First-principles data

We ran PBE on SnSi2Ge3 (P3m1, trigonal) (remark: doubtful) and found that its D(E) averaged from about 0.2 eV below to about 0.2 eV above E_F is 0.050 states/eV per atom.
When ThRhSi3 (I4mm, tetragonal) is calculated with PBEsol, the average volume per atom is 17.2 Å³ per atom.
When V_Ge^0 in ordered Ge0.25Si0.75 (R3m, rhombohedral) (64-atom cell) is calculated with PBE+rVV10L, the calculated electronic gap between occupied and empty levels is 0.000 eV.
We ran r2SCAN+D3(BJ) on KRbAgAlF6 (F-43m, cubic) (remark: doubtful) and found that its m_h* (harmonic average over directions) is 6.047 m_e.
When V_As^0 (site 1 of 3) in ordered GaAs0.6Sb0.4 (Cm, monoclinic) (30-atom cell, from the pure elements) is calculated with PBEsol (remark: doubtful), the ΔE_f is 2.90 eV.
When beta-cobalt monoaluminide (110) (5.9 Å film) is calculated with EAM (force field), the γ_surf is 2.83 J m⁻².
When an atomically thin sheet of InSbTe3 (R3m, rhombohedral) (2 layers) is calculated with optB88-vdW, the cleavage energy E_cl is 0.40 J m⁻².
We ran PBE+D3 on epsilon-Ag3Sn (Pmmn, orthorhombic) and found that its D(E) averaged from about 0.2 eV below to about 0.2 eV above E_F is 0.259 states/eV per atom.
We ran LDA on Nb substituting for W in WSiC2 (P63mc) (1 in 8) and found that its D(E) averaged from about 0.4 eV below to about 0.4 eV above E_F is 0.393 states/eV per atom.
We ran r²SCAN on Tl6TeO6 (0001) (R-3, rhombohedral) (11.2 Å film) and found that its calculated direct gap E_g,dir is 1.989 eV.
We ran LDA on PbSiO4 (100) (Pmn2_1, orthorhombic) (4.5 Å film) and found that its work function φ is 7.49 eV.
When the (100) surface of Ga2AlP3 (I-4m2) (3.9 Å film) is calculated with PBEsol, the electron affinity is 3.80 eV.
We ran EAM (force field) on Ti2CuAl (Pmmm) (remark: doubtful: it relaxed to a cell whose proportions differ from the given one's by over 8%) and found that its lowest zone-center optical phonon frequency (negative if imaginary) is 106.3 cm⁻¹.
When 2H-plumbous iodide is calculated with PBEsol+D3(BJ), the average volume per atom is 37.6 Å³ per atom. Experimentally, it has a volume of 41.79 Å³/atom (diffraction).
When N_O in alpha-tin(II) oxide (1 in 16) is calculated with PBE+D3(BJ), the D(E) averaged from about 0.4 eV below to about 0.4 eV above E_F is 0.096 states/eV per atom.
We ran PBE+D3(BJ) on TaMoS3Se (P3m1, trigonal) and found that its D(E) averaged from about 0.4 eV below to about 0.4 eV above E_F is 0.344 states/eV per atom.
When zinc-blende Sn0.5Ge0.5 is calculated with PBEsol, the average volume per atom is 29.2 Å³ per atom.
When V_Al^0 in nickel monoaluminide (NiAl) (R-3m, rhombohedral) (under +1.6% of biaxial strain in the (0001) plane ({111} on the underlying cubic axes), 32-atom cell) is calculated with r²SCAN, the D(E) averaged from about 0.4 eV below to about 0.4 eV above E_F is 0.504 states/eV per atom.
When Fe_Co^0 in CoFe (Pm-3m, cubic) (32-atom cell) is calculated with PBE, the D(E) averaged from about 0.4 eV below to about 0.4 eV above E_F is 0.667 states/eV per atom, the spin polarization P close to the Fermi level is -48.53 %, the net magnetic moment of the simulation cell (spin only) is 71.6 μB and the maximum local spin moment is 2.752 μB.
When an atomically thin sheet of bismuth tellurium iodide (BiTeI) (P6_3mc, hexagonal) (4 layers) is calculated with r2SCAN+D4 (remark: doubtful), the E_vac − E_VBM is 4.52 eV.
When half-Heusler LiGaSi is calculated with optB86b-vdW, the average volume per atom is 16.7 Å³ per atom. In the lab, it shows a volume of 18.83 Å³/atom (diffraction).
We ran vdW-DF-cx on WMoCSi (P3m1, trigonal) and found that its D(E) averaged from about 0.4 eV below to about 0.4 eV above E_F is 0.442 states/eV per atom.
When the (10-10) surface of PdTe2 (P-3m1) (17.7 Å film) is calculated with PBE, the γ_surf is 0.38 J m⁻².
When V_Al^0 (site 1 of 2) in Al3Sn (I4/mmm, tetragonal) (32-atom cell) is calculated with r²SCAN, the D(E) averaged from about 0.4 eV below to about 0.4 eV above E_F is 0.449 states/eV per atom.